ScGaAl2N4 in No. 156, 3 GPa
functional: HSE06
computed direct band gap: 4.396 eV

stannite Cu2CdSnS4 in I-42m, at 1.5 GPa
functional: HSE06
computed direct band gap: 1.224 eV
experiment: Cu2CdSnS4 (I-42m) at ambient pressure: band gap = 1.38 eV

AuInSTe in No. 9
functional: HSE06
computed direct band gap: 2.883 eV

SnSi2 in No. 119, 2 GPa
functional: WC
computed direct band gap: 0.236 eV

LiCu3TiS4 in No. 215
functional: PBEsol
computed direct band gap: 1.946 eV

GaAlPAs in No. 160, [0001] axis strained uniaxially by -1%
functional: SCAN0
computed direct band gap: 3.030 eV
strain energy per atom: 1.016 meV atom⁻¹
uniaxial stress σ (positive in tension): -1.618 GPa

TaBiV2O10 in No. 38, lattice fixed to that of TaNbV2O10
functional: HSE06
computed direct band gap: 2.562 eV

ZrSn2S3Se3 in No. 156, under biaxial strain of +1% in the (0001) plane, other dimensions fixed
functional: DD-r2SCANH
computed direct band gap: 1.941 eV

strontium fluoride (SrF2) in No. 62
functional: LAK
computed direct band gap: 8.120 eV

HfSn2PtS8 in No. 12, +3% isotropic strain within the (100) plane
functional: HSE06
computed direct band gap: 1.779 eV
strain energy per atom: 8.546 meV atom⁻¹
mean in-plane stress (negative in compression): 1.904 GPa

Rb2Li2CaZnSe4 in No. 21, sheared by +1.12% between the [010] and [001] axes
functional: GAM
computed direct band gap: 2.381 eV

AuAlSe2 in No. 122
functional: DD-r2SCANH
computed direct band gap: 1.270 eV

PbCdSe2 in R-3m, -1% uniaxial strain along [0001]
functional: mTASK
computed direct band gap: 1.875 eV

CaBiO2Cl in Cmcm
functional: HSEsol
computed direct band gap: 4.734 eV

RbLi2Sb in No. 166
functional: HSE06
computed direct band gap: 1.087 eV

GaAl5As5Sb in No. 156
functional: HSE06
computed direct band gap: 0.949 eV
harmonic average of the effective mass of holes over crystal directions: 0.280 m_0

LaBi2O4Br in P4/mmm, +0.8% uniaxial strain along [100]
functional: HSE06
computed direct band gap: 2.847 eV

CaTlSeCl in No. 160, lattice fixed to that of CaTlSeBr
functional: r2SCAN
computed direct band gap: 3.103 eV

Cu2Al2SeS3 in C2, +2% uniaxial strain along [010]
functional: HSE06
computed direct band gap: 2.812 eV
strain energy per atom: 1.461 meV atom⁻¹
uniaxial stress σ (positive in tension): 1.222 GPa

KNa2SbO4 in No. 121
functional: r2SCAN
computed direct band gap: 3.429 eV

ordered Cd0.6Hg0.4Te in No. 119
functional: PBEsol
remark: doubtful: the gap is so narrow that the bands may be crossed or inverted
computed direct band gap: 0.020 eV

RbAuF6 in No. 166, lattice fixed to that of CsAuF6
functional: TPSS
computed direct band gap: 2.627 eV

In6PSb5 in C222, at 1 GPa
functional: r2SCANh
computed direct band gap: 0.636 eV

MgY2SnN4 in I-42m
functional: GW (G0W0@r2SCAN)
computed direct band gap: 2.852 eV